Calculated properties

When Li₃Ni₅O₁₀ (P1) is calculated with r2SCAN+U+rVV10, the calculated band gap is 0.66 eV.
When InAlS3 (P61) is calculated with HSE06, the calculated band gap is 3.47 eV.
We ran GW (G0W0@r2SCAN) on La₂O₅Pd₂ (P4₂/m) and found that its calculated band gap is 2.67 eV.
When Sr2BeP2 (Cmc21) is calculated with HSE06, the calculated band gap is 0.28 eV.
We ran r2SCAN on Fe₂Rh (Cmcm) and found that its calculated band gap is 0.00 eV.
When C₃₂F₄₈Pt₃S₁₆Zr (P-1) is calculated with HSE06, the calculated band gap is 0.57 eV.
We ran r2SCAN on C₃V₄ (Cmmm) and found that its calculated band gap is 0.00 eV.
When In₅La₃O₁₂ (Ia-3d) is calculated with HSE06, the calculated band gap is 3.67 eV.
When CaMoO4 (I41/amd) is calculated with HSE06, the calculated band gap is 5.28 eV. When CaMoO4 (tetragonal scheelite, I41/a) is measured, the band gap is 4.5 eV (single crystal, optical absorption).
We ran HSE06 on KO₂Sc (R-3m) and found that its calculated band gap is 5.37 eV.
When Cu₅Ga₇Sr (Imm2) is calculated with r2SCAN, the calculated band gap is 0.00 eV.
We ran HSE06 on BaAl(BO3)F2 (P-62c) and found that its calculated band gap is 8.30 eV. Experimentally, it has an optical gap of 7.52 eV (UV absorption edge).